Simulation summary

With LDA+SOC, we obtain for TaMoSe$_{4}$ (P$\bar{6}$m2, #187) a density of states within about 0.2 eV of the Fermi level of 0.409 states/eV per atom.
Calculations on LiCuSb (P63mc) with DFT (PBE) yield a density of states within about 0.2 eV of the Fermi level of 0.451 states/eV per atom.
With PW91, we obtain for NbPF (Cmmm) a density of states within about 0.2 eV of the Fermi level of 0.464 states/eV per atom.
With DFT (PBE), we obtain for TiHfGe$_{2}$Si$_{2}$ (C2, #5) (same cell size and shape as TiTaGe$_{2}$Si$_{2}$) a density of states within about 0.2 eV of the Fermi level of 0.326 states/eV per atom.
Calculations on Er$_{2}$CuAl$_{3}$ (R$\bar{3}$m, #166) (+1.6% strain applied along the [0001] axis) with DFT (PBEsol) yield a density of states within about 0.2 eV of the Fermi level of 4.980 states/eV per atom, a spin polarisation near the Fermi level of -89.03 % and a largest spin moment on one atom of 2.458 μB.
With rev-vdW-DF2, we obtain for ZrTi$_{2}$N$_{3}$ (P$\bar{3}$m1, #164) (uniaxial ε_[0001] = +1.5%, ε$_{⊥}$ = 0) a density of states within about 0.2 eV of the Fermi level of 0.379 states/eV per atom, an energy relative to the unstrained cell of 3.278 meV/atom and a uniaxial stress, positive in tension of 6.633 GPa.
Calculations on VFe2Sn (Fm-3m) with r2SCAN meta-GGA (remark: not the ground state; doubtful) yield a density of states within about 0.2 eV of the Fermi level of 0.819 states/eV per atom, a mean Fermi velocity of 2.616 10⁵ m/s, a spin polarisation near the Fermi level of -47.83 % and a largest spin moment on one atom of 2.286 μB.
With DFT (PBE), we obtain for HfNb2MoN4 (Cm) a density of states within about 0.2 eV of the Fermi level of 0.326 states/eV per atom.
With DFT (PBE), we obtain for Ta3NbC4 (R-3m) (-1.5% biaxial strain in the (0001) plane) a density of states within about 0.2 eV of the Fermi level of 0.320 states/eV per atom.
With r2SCAN meta-GGA, we obtain for Co$_{5}$Ge$_{2}$Si$_{3}$ (C2/m, #12) (remark: doubtful: it relaxed to a cell whose proportions differ from the given one's by over 8%) a density of states within about 0.2 eV of the Fermi level of 0.210 states/eV per atom, a spin polarisation near the Fermi level of 15.32 % and a largest spin moment on one atom of 0.987 μB.
Calculations on TaOs$_{2}$Al (Fm$\bar{3}$m, #225) with DFT (PBEsol) yield a density of states within about 0.2 eV of the Fermi level of 0.056 states/eV per atom.
Calculations on LiAlSn$_{2}$O$_{6}$ (P4/mmm, #123) with DFT (PBEsol) (remark: doubtful) yield a density of states within about 0.2 eV of the Fermi level of 0.082 states/eV per atom.
Calculations on Zr3Ta3C4 (P3m1) with r2SCAN meta-GGA (remark: doubtful) yield a density of states within about 0.2 eV of the Fermi level of 0.597 states/eV per atom.
With DFT (PBEsol), we obtain for Ag$_{2}$CuSn (Pmn2$_{1}$, #31) (strained +6.75% in shear between [001] and [100]) a density of states within about 0.2 eV of the Fermi level of 0.263 states/eV per atom, an energy relative to the unstrained cell of 8.750 meV/atom and a shear stress of 2.447 GPa.
Calculations on delta′-Ti$_{2}$N (I4$_{1}$/amd, #141) with WC yield a density of states within about 0.2 eV of the Fermi level of 0.416 states/eV per atom.
With BLYP, we obtain for TiS (P$\bar{6}$m2, #187) (remark: doubtful) a density of states within about 0.2 eV of the Fermi level of 0.212 states/eV per atom.
With r2SCAN meta-GGA, we obtain for C15 CaPd$_{2}$ (Fd$\bar{3}$m, #227) (at p = 8 GPa) a density of states within about 0.2 eV of the Fermi level of 0.492 states/eV per atom and a melting point of 1858 K. Experiment gives CaPd2 (Fd-3m) at ambient pressure a melting point of 1573 K.
Calculations on Li2Si (R-3m) (-2% uniaxial strain along [0001]) with DFT (PBEsol) yield a density of states within about 0.2 eV of the Fermi level of 0.189 states/eV per atom, an energy relative to the unstrained cell of 2.080 meV/atom and a uniaxial stress, positive in tension of -2.117 GPa.
With DFT (PBEsol), we obtain for BaZrTe$_{3}$ (P6$_{3}$/mmc, #194) a density of states within about 0.2 eV of the Fermi level of 0.410 states/eV per atom.
With DFT-LDA, we obtain for Pd4Pt2Si3 (Amm2) (on the lattice of Pd4Ni2Si3) a density of states within about 0.2 eV of the Fermi level of 0.170 states/eV per atom.
Calculations on ScCo$_{4}$Si (P$\bar{6}$m2, #187) with r2SCAN meta-GGA yield a density of states within about 0.2 eV of the Fermi level of 0.661 states/eV per atom, a spin polarisation near the Fermi level of -33.29 % and a largest spin moment on one atom of 1.813 μB.
With LDA+SOC, we obtain for CdSiS2 (P-6m2) (remark: doubtful) a density of states within about 0.2 eV of the Fermi level of 0.051 states/eV per atom.
With r2SCAN meta-GGA, we obtain for KBi$_{2}$ (Fd$\bar{3}$m, #227) (+3.6% equibiaxial strain in (001), other strain components zero) (remark: doubtful) a density of states within about 0.2 eV of the Fermi level of 0.617 states/eV per atom.
Calculations on CdPbSn (Fmmm, #69) with r2SCAN meta-GGA yield a density of states within about 0.2 eV of the Fermi level of 0.415 states/eV per atom.
Calculations on Mn$_{3}$Fe$_{3}$Zr$_{2}$N$_{2}$ (P$\bar{4}$m2, #115) with DFT-LDA yield a density of states within about 0.2 eV of the Fermi level of 0.655 states/eV per atom.
Calculations on NiAs-type TiAs (P6$_{3}$/mmc, #194) (ε$_{biax}$ = +0.8% in the (0001) plane) with DFT-LDA yield a density of states within about 0.2 eV of the Fermi level of 0.784 states/eV per atom, a mean Fermi velocity of 3.008 10⁵ m/s, an energy relative to the unstrained cell of 0.911 meV/atom and a mean in-plane stress, positive in tension of 1.251 GPa.
With DFT-LDA, we obtain for face-centered cubic Pd (-3% equibiaxial strain in (001), other strain components zero) a density of states within about 0.2 eV of the Fermi level of 1.902 states/eV per atom, a mean Fermi velocity of 3.330 10⁵ m/s, an energy relative to the unstrained cell of 40.83 meV/atom and a mean in-plane stress, positive in tension of -17.16 GPa.
With r2SCAN meta-GGA, we obtain for ZrNb$_{3}$Al$_{2}$C$_{2}$ (P3m1, #156) (at p = 1.5 GPa) a density of states within about 0.2 eV of the Fermi level of 0.368 states/eV per atom.
With AM05, we obtain for HfTi$_{2}$ZrN$_{4}$ (P2/m, #10) a density of states within about 0.2 eV of the Fermi level of 0.381 states/eV per atom.
With DFT (PBE), we obtain for RhSi (P21/c) (-2.25% biaxial strain in the (001) plane, other dimensions held) a density of states within about 0.2 eV of the Fermi level of 0.087 states/eV per atom and a mean in-plane stress, positive in tension of -13.60 GPa.
Calculations on InAlAsSb (P3m1, #156) (-3% strain applied along the [11$\bar{2}$0] axis) with DFT-LDA yield a density of states within about 0.2 eV of the Fermi level of 0.062 states/eV per atom, an energy relative to the unstrained cell of 5.728 meV/atom and a uniaxial stress, positive in tension of -2.221 GPa.
Calculations on bcc Ta (+4.5% equibiaxial strain in (110), other strain components zero) with DFT-LDA yield a density of states within about 0.2 eV of the Fermi level of 1.551 states/eV per atom and a mean Fermi velocity of 5.204 10⁵ m/s.